Computed values

[PBE] monoclinic WAs2 (space group #12), (100) slab, film thickness 16.0 Å: D(E) averaged from about 0.2 eV below to about 0.2 eV above EF = 0.590 states/eV per atom
[revPBE] monoclinic LiCrS2 (space group #12), Pb_Cr center, substituted fraction x = 1/8 (remark: doubtful: the moment doesn't fit the electron count, so bands are partly filled on this k-mesh): net spin magnetic moment per cell = 2.889 μ_B, largest atomic spin magnetic moment = 2.889 μ_B
[HSE06@PBE] 1T-HfSe2: calculated lowest direct band-gap energy E_dir = 2.407 eV [lab value: smallest direct gap = 2.02 eV (1T, reflectivity)]
[MACE-MPA-0 (machine-learned potential)] orthorhombic HfZr3O8 (space group #38), neutral V_O center (site 4 of 6), 24-atom supercell, elemental reference states: E_f = 6.0 eV
[PBEsol] tetragonal Ba5Si3 (space group #130), neutral V_Si center (next to 1 Si), silicon-rich, 32 atoms/cell: E_f = 1.5 eV
[LDA] orthorhombic NiAl2 (space group #71), (001) slab, film thickness 12.0 Å (remark: doubtful: it includes the strain energy of another functional's geometry): γ_surf = 2.0 J m⁻²
[LDA] monoclinic Sn4S5Se3 (space group #6): hole eff. mass (directional harmonic avg.) = 0.756 m_0
[PBEsol] monoclinic Ru2GaP (space group #4), (100) slab, film thickness 9.4 Å: γ_surf = 2.3 J m⁻²
[PBEsol] trigonal Zn2AsI (space group #156): isotropic shear modulus μ (Hill approximation) = 12.51 GPa, Hill Young's modulus EH = 33.04 GPa, C11 = 85.12 GPa, C12 = 38.59 GPa, C13 = 8.40 GPa
[LDA] hcp Co (space group #194), (0001) slab, film thickness 10.1 Å: work function Φ = 5.0 eV [lab value: work function = 5.2 eV (single crystal, (0001) face, angle-resolved photoemission)]
[PBE] monoclinic Hf2Nb4B2C3 (space group #5): mean bond length at the C site for 6-fold coordination = 2.262 Å, mean bond length at the B site for 6-fold coordination = 2.294 Å
[MACE-MPA-0 (machine-learned potential)] trigonal Li2SnN2 (space group #164), (11-20) slab, film thickness 4.9 Å: γ_surf = 1.4 J m⁻²
[LDA] orthorhombic SiSn (space group #51), (100) slab, H-passivated thin film, t = 16.6 Å: ionisation energy = 4.5 eV
[MACE-MPA-0+D3(BJ) (machine-learned potential)] monoclinic BiSb3Se2Te4 (space group #6), nanosheet, 1L: E_form = -0.2 eV/atom
[PBE+D4] NaLiS2 (space group P3m1), neutral Li vacancy (site 3 of 4), 48-atom cell, from the pure elements (remark: doubtful: it includes the strain energy of another functional's geometry): E_f = 2.5 eV
[SCAN] Sb4SSe2Te3, neutral V_Se center (3-fold site) in a sheet, supercell size: 20 atoms (remark: doubtful): ionisation energy = 4.3 eV
[LDA] cubic Ca3CdF8 (space group #221): mean atomic volume = 13 Å^3/atom
[RPBE] cubic Nb6HgSn (space group #200) (remark: doubtful): D(E) averaged from about 0.4 eV below to about 0.4 eV above EF = 1.298 states/eV per atom
[PBEsol] rhombohedral YZnPO (space group #166), (11-20) slab, film thickness 3.8 Å: average nearest-neighbor distance ⟨dNN⟩ = 2.209 Å, film thickness measured between the outermost atomic centers = 2.329 Å, shortest interatomic contact = 2.097 Å
[PBEsol+U] monoclinic MgCdZn4O6 (space group #8): calculated band gap Eg = 0.9 eV
[PBEsol] InAlN2 (space group P3m1), neutral In interstitial, 36-atom cell, from the pure elements: E_f = 8.2 eV
[PET-OMat-S (machine-learned potential)] Si4C (space group I-4m2): mean atomic volume = 16 Å^3/atom
[vdW-DF-C09] monoclinic MgZnI4 (space group #10), nanosheet, 1L: ionisation energy = 6.2 eV
[HSE06@PBE] PbSb2O6-type SrSb2O6, (10-11) slab, film thickness 14.0 Å: E_vac − E_CBM = 4.2 eV
[PBEsol] trigonal Ga2PSb (space group #156), (11-20) slab, film thickness 6.2 Å: ionisation energy = 5.0 eV
[r²SCAN] Sn2GeSeTe2 (space group P3m1), (11-20) surface, 6.4 Å film: calculated band gap Eg = 0.7 eV
[r²SCAN] Sc2AlIn3N6 (space group P2/m) (remark: doubtful: the cell and its end members may not have kept one structure): mixing energy relative to ScInN2 and AlInN2 in the P2/m structure = 21.01 meV per atom
[HSE06] Cd2MgZnS3Te (space group Pm): calculated band gap Eg = 2.2 eV
[HSE06@PBE] monoclinic NaOH, (010) slab, film thickness 6.7 Å: calculated lowest direct band-gap energy E_dir = 4.378 eV
[MACE-MPA-0+D3(BJ) (machine-learned potential)] monoclinic W3MoS4Te3Se (space group #6): isotropic shear modulus μ (Hill approximation) = 36.39 GPa, Hill Young's modulus EH = 90.85 GPa, maximum zone-centre phonon frequency ω_max of the modelled cell = 389.8 cm⁻¹, isotropic Poisson ratio (VRH) = 0.248
[PET-OMAD-S (machine-learned potential)] TlPbI3 (space group Cmcm): E_form = -0.7 eV/atom
[LDA] GaAlP2 (space group P-4m2): isotropic shear modulus μ (Hill approximation) = 52.51 GPa, Hill Young's modulus EH = 131.7 GPa, C11 = 169.4 GPa, C12 = 34.19 GPa, C13 = 64.99 GPa, C33 = 137.4 GPa